Simulation summary

trigonal As₅In₆PbSr₃ [P31m], closely spaced dopants
functional: r2SCAN
lattice constant a: 7.430 Å
lattice constant c: 18.60 Å
shortest distance between the two Pb atoms: 4.290 Å

rhombohedral FePtSi₄ [R-3m]
functional: PBEsol
lattice constant a: 3.786 Å
lattice constant c: 20.46 Å

monoclinic As₂In₅Sb₃ [Cm], Sn atom occupying a Sb lattice site (Sn_Sb) (site 3 of 3), 1 of 9 replaced
functional: PBE
lattice constant a: 7.902 Å
lattice constant b: 4.576 Å
lattice constant c: 18.86 Å
mean distance from the doped site to its 4 nearest neighbours: 2.807 Å
change in volume per atom: -0.056 %

hexagonal AsTi [P6₃/mmc]
functional: PBE
lattice constant a: 3.650 Å
lattice constant c: 12.10 Å
density: 5.841 g/cm³
mean distance to the nearest neighbour: 2.568 Å
shortest distance between two atoms: 2.541 Å
expt.: a = 3.642, c = 12.092 Å (powder XRD)

orthorhombic O₅Ta₂ [Cmmm], F atom occupying an O lattice site (F_O) (site 2 of 3), F doping level: 10%
functional: PBE
lattice constant a: 4.057 Å
lattice constant b: 12.85 Å
lattice constant c: 3.858 Å
mean distance from the doped site to its 3 nearest neighbours: 2.248 Å
change in volume per atom: 1.552 %

hexagonal MoSe₄Ta [P-6m2]
functional: PBE+D3(BJ)
lattice constant a: 3.354 Å
lattice constant c: 12.66 Å

orthorhombic NiSiTi [Pnma]
functional: PBE
lattice constant a: 6.159 Å
lattice constant b: 3.663 Å
lattice constant c: 7.030 Å
density: 5.638 g/cm³
mean distance to the nearest neighbour: 2.401 Å
shortest distance between two atoms: 2.308 Å
expt.: a = 6.148, b = 3.67, c = 7.017 Å (diffraction, on the paper's own axes)

thortveitite-type Cd₂O₇V₂, P atom occupying an O lattice site (P_O) (site 1 of 3), 1 of 21 replaced
functional: PBE
lattice constant a: 7.233 Å
lattice constant b: 9.182 Å
lattice constant c: 5.167 Å
mean distance from the doped site to its 2 nearest neighbours: 2.253 Å
change in volume per atom: 2.715 %

orthorhombic Al₂As₃Ga₃P₂ [Imm2], Fe atom occupying a Ga lattice site (Fe_Ga) (site 2 of 2), Fe doping level: 16.7%
functional: PBE
lattice constant a: 3.951 Å
lattice constant b: 19.93 Å
lattice constant c: 5.656 Å
mean distance from the doped site to its 4 nearest neighbours: 2.360 Å
change in volume per atom: -0.966 %

orthorhombic TiW [Cmmm], Sc atom occupying a Ti lattice site (Sc_Ti), 1 of 16 replaced
functional: PBEsol
lattice constant a: 3.145 Å
lattice constant b: 4.512 Å
lattice constant c: 4.441 Å
mean distance from the doped site to its 8 nearest neighbours: 2.778 Å
change in volume per atom: 0.757 %

Fe2CoNi2 [I4mm], Al substituting for Fe (next to 8 Fe and 4 Ni), 10% Al
functional: PBEsol
lattice constant a: 2.441 Å
lattice constant c: 18.00 Å
mean distance from the doped site to its 12 nearest neighbours: 2.517 Å
change in volume per atom: 0.507 %

Ga₆SSe₅, Cl atom occupying a Se lattice site (Cl_Se) (site 5 of 5) in a sheet, 1 of 15 replaced
functional: r2SCAN
lattice constant a: 3.775 Å
lattice constant b: 19.35 Å
height between the outermost atoms: 4.810 Å
mean distance from the doped site to its 3 nearest neighbours: 2.533 Å
change in area per atom: 0.411 %

MgVCrO4 [Imma]
functional: PBEsol
lattice constant a: 5.814 Å
lattice constant b: 5.960 Å
lattice constant c: 8.286 Å

rhombohedral As₂In₅NP₂ [R3m], Se atom occupying a P lattice site (Se_P) (site 2 of 2), Se doping level: 25%
functional: r2SCAN
lattice constant a: 4.134 Å
lattice constant c: 51.31 Å
mean distance from the doped site to its 4 nearest neighbours: 2.726 Å
change in volume per atom: 2.649 %

monoclinic Ga₃Pd₇ [C2/m], In atom occupying a Pd lattice site (In_Pd) (site 4 of 4), In doping level: 14.3%
functional: r2SCAN
lattice constant a: 13.99 Å
lattice constant b: 4.215 Å
lattice constant c: 5.453 Å
mean distance from the doped site to its 13 nearest neighbours: 2.885 Å
change in volume per atom: 3.917 %

triclinic AlGa₃P₄ [P1], N atom occupying a P lattice site (N_P) (site 4 of 4), 1 of 16 replaced
functional: r2SCAN
lattice constant a: 3.813 Å
lattice constant b: 6.605 Å
lattice constant c: 6.600 Å
mean distance from the doped site to its 4 nearest neighbours: 2.031 Å
change in volume per atom: -3.554 %

monoclinic Al₄GaInN₆ [Cm], S atom occupying a N lattice site (S_N) (site 5 of 6), S doping level: 16.7%
functional: PBE
lattice constant a: 12.40 Å
lattice constant b: 3.223 Å
lattice constant c: 8.128 Å
mean distance from the doped site to its 4 nearest neighbours: 2.371 Å
change in volume per atom: 11.71 %

orthorhombic O₄TiZr [Pmma]
functional: PBEsol
lattice constant a: 3.891 Å
lattice constant b: 3.876 Å
lattice constant c: 10.14 Å

orthorhombic La₂OS₂ [Pnma]
functional: PBEsol
lattice constant a: 15.60 Å
lattice constant b: 4.051 Å
lattice constant c: 7.036 Å
density: 5.348 g/cm³
mean distance to the nearest neighbour: 2.552 Å
mean distance from S to its 3 nearest neighbours: 2.881 Å

Pd [Fm-3m]
functional: PBE
lattice constant a: 3.943 Å
density: 11.53 g/cm³
mean distance to the nearest neighbour: 2.788 Å
mean distance from Pd to its 12 nearest neighbours: 2.788 Å
expt.: a = 3.89 Å (fcc, 298 K), density = 12.02 g/cm³ (at STP)

monoclinic GeSeSn₂Te₂ [Cm]
functional: PBE
lattice constant a: 23.24 Å
lattice constant b: 4.331 Å
lattice constant c: 7.484 Å
β of the conventional cell: 108.6 °

trigonal HgSe₂Zn [P3m1]
functional: r2SCAN
lattice constant a: 4.165 Å
lattice constant c: 6.930 Å
density: 6.761 g/cm³
mean distance to the nearest neighbour: 2.514 Å
shortest distance between two atoms: 2.450 Å

triclinic Se₅Te₄ [P1], I atom occupying a Te lattice site (I_Te) (site 4 of 4), I doping level: 6.25%
functional: PBEsol
lattice constant a: 6.895 Å
lattice constant b: 6.915 Å
lattice constant c: 6.968 Å
mean distance from the doped site to its 2 nearest neighbours: 2.914 Å
change in volume per atom: 1.212 %

trigonal CoNi₂Si₆ [P-3m1]
functional: PBEsol
lattice constant a: 3.766 Å
lattice constant c: 9.322 Å

Mg2Zn3O5 [R3m], N substituting for O (site 4 of 5), 1 in 15
functional: PBE
lattice constant a: 3.269 Å
lattice constant c: 39.83 Å
mean distance from the doped site to its 4 nearest neighbours: 1.980 Å
change in volume per atom: 0.091 %

half-Heusler CoSbZr [F-43m], Pb atom occupying a Sb lattice site (Pb_Sb), 1 of 8 replaced
functional: r2SCAN
lattice constant a: 6.082 Å
mean distance from the doped site to its 4 nearest neighbours: 2.688 Å
change in volume per atom: 0.818 %

trigonal C₂NNbZr₂ [P-3m1], Mo atom occupying a Nb lattice site (Mo_Nb), 1 of 4 replaced
functional: r2SCAN
lattice constant a: 3.253 Å
lattice constant c: 7.876 Å
mean distance from the doped site to its 6 nearest neighbours: 2.272 Å
change in volume per atom: -0.710 %

monoclinic SSeSn [P2₁/m]
functional: r²SCAN+D3(BJ)
lattice constant a: 6.118 Å
lattice constant b: 3.745 Å
lattice constant c: 6.473 Å
β of the conventional cell: 90.60 °

rhombohedral CdO₄Zn₃ [R3m]
functional: PBE
lattice constant a: 3.334 Å
lattice constant c: 33.33 Å

rhombohedral GaIn₃O₆ [R3], Sn atom occupying an In lattice site (Sn_In) (site 3 of 3), 1 of 12 replaced
functional: PBE
lattice constant a: 5.472 Å
lattice constant c: 14.47 Å
mean distance from the doped site to its 6 nearest neighbours: 2.147 Å
change in volume per atom: 0.834 %

monoclinic Si₄TiZr [P2₁/m]
functional: PBE
lattice constant a: 7.242 Å
lattice constant b: 3.628 Å
lattice constant c: 7.355 Å

SnGe2Te3 [Cm]
functional: r2SCAN
lattice constant a: 7.853 Å
lattice constant b: 4.282 Å
lattice constant c: 10.59 Å